In experiments on Ta2O5 (phase not stated), the band gap is 4.0 eV (n-type). We ran DFT-LDA on antimony incorporated on the tantalum sublattice in ditantalum pentoxide (Pmmn) (12.5% Sb) and found that its calculated largest E$_g$ near the Fermi energy is 2.177 eV and its calculated occupied-unoccupied gap is 2.177 eV.
In the lab, Pb3O4 (red lead, P42/mbc) shows a band gap of 2.14 eV. We ran HSE on trilead tetraoxide (Pbam) and found that its calculated largest E$_g$ near the Fermi energy is 2.041 eV and its calculated occupied-unoccupied gap is 2.041 eV.
When neutral silicon on the tellurium site in Mg$_2$SiTe$_4$ (I$\bar{4}$2m) (56-atom cell) is calculated with LAK, the calculated largest E$_g$ near the Fermi energy is 1.768 eV and the calculated occupied-unoccupied gap is 1.768 eV.
We ran HSE on bismuth incorporated on the tin sublattice in BaSn$_3$O$_4$ (P$\bar{6}$2c) (1 in 12) (remark: doubtful: a hybrid seldom loses a moment, so this one has probably kept a false state from its start) and found that its calculated largest E$_g$ near the Fermi energy is 1.451 eV, its calculated occupied-unoccupied gap is 0.000 eV, its total spin moment m$_s$ of the cell is 0.000 Bohr magnetons and its maximum site-projected spin moment is 0.000 Bohr magnetons.
In the lab, undoped AgNCO (Cmcm) shows an optical gap of 4.0 eV (optical). When sodium incorporated on the silver sublattice in AgNCO (Cmcm) (25% Na) is calculated with rVV10, the calculated largest E$_g$ near the Fermi energy is 2.774 eV and the calculated occupied-unoccupied gap is 2.774 eV.
Experimentally, undoped YNbO4 (C2/c) has a band gap of 4.1 eV (powder, absorption edge and luminescence excitation). When tellurium incorporated on the niobium sublattice in tetragonal yttrium orthoniobate (I4$_1$/a) (25% Te) is calculated with B3LYP (remark: doubtful: a reported test of magnetic order or of stability may not show what is said of it), the calculated largest E$_g$ near the Fermi energy is 2.144 eV and the calculated occupied-unoccupied gap is 1.742 eV.
We ran HSE on antimony incorporated on the tellurium sublattice (next to 3 Ca and 3 Sr) in SrCa$_2$Te$_3$ (P$\bar{3}$m1) (1 in 12) (remark: doubtful: a hybrid seldom loses a moment, so this one has probably kept a false state from its start) and found that its calculated largest E$_g$ near the Fermi energy is 1.826 eV, its calculated occupied-unoccupied gap is 0.000 eV, its total spin moment m$_s$ of the cell is 0.000 Bohr magnetons and its maximum site-projected spin moment is 0.000 Bohr magnetons.
We ran HSE on GaAlSb2 (Pmm2) and found that its calculated largest E$_g$ near the Fermi energy is 1.246 eV and its calculated occupied-unoccupied gap is 1.246 eV.
Experimentally, RbAuI4O12 (C2) has a band gap of 2.5 eV. We ran HISS on RbAuI$_4$O$_{12}$ (P1) and found that its calculated largest E$_g$ near the Fermi energy is 4.490 eV and its calculated occupied-unoccupied gap is 4.490 eV.
When neutral sodium on the lithium site in NaLi$_2$Sb (Fm$\bar{3}$m) (32-atom cell) is calculated with HSE, the calculated largest E$_g$ near the Fermi energy is 1.244 eV and the calculated occupied-unoccupied gap is 1.244 eV.
We ran PBEsol+SOC on a neutral missing sodium atom (V(Na)) in beta2-Na2UF6 (27-atom cell) (remark: doubtful: the moment doesn't fit the electron count, so bands are partly filled on this k-mesh) and found that its calculated largest E$_g$ near the Fermi energy is 3.409 eV and its calculated occupied-unoccupied gap is 0.000 eV.
When hexagonal perovskite barium nickel trioxide is calculated with HSE, the calculated largest E$_g$ near the Fermi energy is 3.147 eV and the calculated occupied-unoccupied gap is 3.147 eV.
When iron incorporated on the manganese sublattice in Na$_2$MnGeO$_4$ (Pc) (1 in 4) is calculated with DD-r2SCANH (remark: doubtful), the calculated largest E$_g$ near the Fermi energy is 3.114 eV.
As measured, undoped Mg2SiO4 (forsterite, Pnma) has an optical gap of 7.5 eV (single crystal, onset of absorption, possibly excitonic, band gap may be higher, optical transmission). We ran r²SCAN on Fe substituting for Si in Mg2SiO4 (P-3m1) (1 in 6) (remark: doubtful) and found that its calculated largest E$_g$ near the Fermi energy is 1.867 eV.
When sulfur incorporated on the chlorine sublattice in Ba$_4$As$_2$ClI (P2/m) (1 in 4) is calculated with HSE, the calculated largest E$_g$ near the Fermi energy is 1.067 eV, the calculated occupied-unoccupied gap is 0.596 eV, the total spin moment m$_s$ of the cell is 1 Bohr magnetons and the maximum site-projected spin moment is 0.508 Bohr magnetons.
We ran RS-DDH on scandium incorporated on the lanthanum sublattice in Ba$_2$LaTaO$_6$ (R$\bar{3}$) (1 in 4) and found that its calculated largest E$_g$ near the Fermi energy is 5.370 eV and its calculated occupied-unoccupied gap is 5.370 eV.
We ran HSE on a neutral S vacancy (site 2 of 4) in Ag2AlAsS4 (P1) (32-atom cell) and found that its calculated largest E$_g$ near the Fermi energy is 1.921 eV and its calculated occupied-unoccupied gap is 1.921 eV.
When In$_2$B$_{25}$P$_{27}$ (R3m) (far pair) is calculated with HSE, the calculated largest E$_g$ near the Fermi energy is 1.585 eV, the calculated occupied-unoccupied gap is 1.585 eV and the pair interaction energy E$_{int}$ (negative values indicate attraction) is -1.009 eV.
We ran HSE on Na$_3$Ca$_3$AlAs$_4$ (P6$_3$mc) and found that its calculated largest E$_g$ near the Fermi energy is 1.603 eV and its calculated occupied-unoccupied gap is 1.603 eV.
When scandium incorporated on the tantalum sublattice in thoreaulite (Ta$_2$SnO$_6$) (1 in 8) is calculated with PBEsol+U, the calculated largest E$_g$ near the Fermi energy is 0.960 eV and the calculated occupied-unoccupied gap is 0.960 eV.
When neutral hydrogen in an interstitial position in Ba$_2$Bi$_2$S$_5$ (C2/m) (36-atom cell) is calculated with r2SCAN-L, the calculated largest E$_g$ near the Fermi energy is 1.616 eV and the calculated occupied-unoccupied gap is 0.000 eV.
When undoped AgGaSe2 (I-42d) is measured, the band gap is 1.83 eV. When Hf substituting for Ag in chalcopyrite AgGaSe2 (I-42d) (1 in 8) is calculated with HSE, the calculated largest E$_g$ near the Fermi energy is 0.927 eV and the calculated occupied-unoccupied gap is 0.000 eV.
When C substituting for P (8-fold site) in Sr3Cd2P4 (C2/m) (1 in 16) is calculated with HSEsol, the calculated largest E$_g$ near the Fermi energy is 0.219 eV, the calculated occupied-unoccupied gap is 0.219 eV, the total spin moment m$_s$ of the cell is 1 Bohr magnetons and the maximum site-projected spin moment is 0.270 Bohr magnetons.
We ran r2SCAN+D3(BJ)-ATM on a neutral sulfur self-interstitial in Hf$_2$Zr$_2$S$_5$Se$_3$ (P3m1) (36-atom cell) and found that its calculated largest E$_g$ near the Fermi energy is 0.722 eV and its calculated occupied-unoccupied gap is 0.722 eV.
In the lab, Sr3Ti2O7 (I4/mmm) shows a band gap of 3.44 eV (powder, 295 K, diffuse reflectance). We ran DD-r2SCANH on Ruddlesden–Popper Sr3Ti2O7 (I4/mmm) and found that its calculated largest E$_g$ near the Fermi energy is 4.096 eV and its calculated occupied-unoccupied gap is 4.096 eV.
When NaLaTi2O6 (R3) is calculated with HSE, the calculated largest E$_g$ near the Fermi energy is 3.809 eV and the calculated occupied-unoccupied gap is 3.809 eV.
When neutral selenium on the tin site in SnGeSSe$_3$ (C2/m) (24-atom cell) is calculated with HSE06+D3(BJ), the calculated largest E$_g$ near the Fermi energy is 0.690 eV and the calculated occupied-unoccupied gap is 0.690 eV.
In experiments on undoped BaTa2O6 (orthorhombic), the band gap is 4.1 eV. When ruthenium incorporated on the tantalum sublattice in barium metatantalate (P$\bar{3}$1m) (25% Ru) is calculated with PBEsol+SOC (remark: doubtful), the calculated largest E$_g$ near the Fermi energy is 1.293 eV.
When MoTe2 (2H, P63/mmc) is measured, the band gap is 1.0 eV. We ran SCAN0 on molybdenum(IV) telluride (P$\bar{6}$m2) and found that its calculated largest E$_g$ near the Fermi energy is 2.080 eV and its calculated occupied-unoccupied gap is 2.080 eV.
When In$_5$Ga$_2$P$_5$As$_2$ (Imm2) is calculated with GGA-PBEsol, the calculated largest E$_g$ near the Fermi energy is 0.315 eV and the calculated occupied-unoccupied gap is 0.315 eV.
When the neutral selenium vacancy (V_Se) (site 1 of 2) in Zn3SSeTe (Pm) (24-atom cell) is calculated with DD-RSH-CAM, the calculated largest E$_g$ near the Fermi energy is 1.958 eV and the calculated occupied-unoccupied gap is 1.958 eV.
As measured, LaScO3 (Pnma) has a band gap of 6.0 eV (onset of optical conductivity). When orthorhombic lanthanum scandium oxide (Pnma) is calculated with r2SCAN50, the calculated largest E$_g$ near the Fermi energy is 9.557 eV and the calculated occupied-unoccupied gap is 9.557 eV.